Simulation summary

[SevenNet-0 (machine-learned potential)] antiperovskite Sc₃BPb: volume = 20.6 Å3/atom [lab value: volume = 19.75 Å³/atom (diffraction)]
[revPBE] TiHf₂Se₆ (#71): magnetization M = 0.07 μ_B/atom